Calculated properties

compound, space group, system, experiment, theory, remark, result
Ba3SnTi2O9, P4/mmm, -0.8% uniaxial strain along [001], -, DFT-PBE, doubtful, hole effective mass (harmonic mean over directions) 1.191 mₑ
hexagonal SiTa, P6_3/mmc, at 1.5 GPa, -, DFT-PBE, -, cell volume per atom 20.7 Å^3/atom
MgMnZnN3, Cc, +1.2% biaxial strain in the (100) plane, -, PET-OMat-S (machine-learned potential), -, energy relative to the unstrained structure 2.446 meV/atom; avg. in-plane stress (+ = tension) 2.757 GPa
orthorhombic NbO4P, Cmcm, -, -, r²SCAN+D3(BJ)-ATM, -, cell volume per atom 10.9 Å^3/atom
CdSnP2, R3m, -0.75% uniaxial strain along [0001], -, DFT-PBE, -, cell volume per atom 26.8 Å^3/atom
Hf2Se3Te, -, "2D sheet, +1.6% biaxial strain in its plane", -, DFT-PBEsol, -, ionisation energy 4.97 eV
B2NP, Amm2, at 3 GPa, -, r²SCAN+D3(BJ), -, effective mass of electrons 0.39 mₑ
cubic CoCr2Ga, Fm-3m, at 1.5 GPa, -, RPBE, -, density of states within about 0.2 eV of the Fermi energy 1.184 states/eV per atom; average electron speed at the Fermi level 1.772 10⁵ m/s; spin polarization near the Fermi level 63.29 %; largest atomic spin magnetic moment 2.342 μ_B
orthorhombic TiSiO4 (titanium orthosilicate), Pmn2_1, -, -, DFT-PBE, -, effective mass of electrons 1.17 mₑ
tetragonal CNTi2, P4/mmm, at 6 GPa, -, GFN1-xTB (tight binding), without LO-TO splitting, highest phonon wavenumber at q = 0 (without LO–TO splitting) 529 cm⁻¹
rhombohedral MgO5Zn4, R3m, -2.25% biaxial strain in the (0001) plane, -, rigid-ion Morse (force field), -, energy relative to the unstrained structure 9.466 meV/atom; avg. in-plane stress (+ = tension) -5.869 GPa
tetragonal O8SiTiZr2, I-4m2, -, -, PBE+U, -, cell volume per atom 12.0 Å^3/atom
CdMg2Sn, F-43m, -, -, DFT-PBEsol, -, cell volume per atom 22.8 Å^3/atom
NiAs-type PtSb, -, -2% biaxial strain in the (11-20) plane, unstrained PtSb (P63/mmc): volume = 20.10 Å³/atom (diffraction), DFT-PBE, -, cell volume per atom 21.1 Å^3/atom
tetragonal LiNbO3 (lithium metaniobate), P4mm, -, "LiNbO3 (R3c): smallest direct gap = 4.3 eV (single crystal, 298 K, direct transition)", B3LYP, -, calculated E_g^dir 4.454 eV
tetragonal O6RuSr2Ti, I4/m, +2.4% biaxial strain in the (001) plane, -, LAK, -, density of states within about 0.2 eV of the Fermi energy 0.222 states/eV per atom; spin polarization near the Fermi level -100 %; largest atomic spin magnetic moment 1.428 μ_B